compound; symmetry; experiment; theory; atomic volume [A^3/atom]
AgAuBr₂; Ibam; -; vdW-DF-cx; 26.1
Zr₂Ir₂SbAs; P4̄m2; -; r²SCAN+rVV10; 20.0
CaAs₃; P1̄; volume = 22.86 Å³/atom (diffraction); r2SCAN meta-GGA; 23.4
CdAlBO4; I-4; -; r2SCAN meta-GGA; 11.3
CsNaCdO₂; I4̄m2; -; r2SCAN meta-GGA; 19.5
scandium dichloride (ScCl₂); R3m; -; DFT (PBEsol); 23.2
Cs2AgGeCl5; Ima2; -; r2SCAN meta-GGA; 33.9
Cs₆OSe₂; P3̄m1; -; HSE06+D3; 35.8
Ca₅MgW₂O₁₂; R3; -; r2SCAN meta-GGA; 12.6
Ca3Au5; P-62m; -; DFT (PBEsol); 22.2
KAgMgTe2; I-4m2; -; r²SCAN+rVV10; 30.2
K₈Cr₄UO₁₈(NO₃)₂; P1̄; -; r2SCAN meta-GGA; 16.0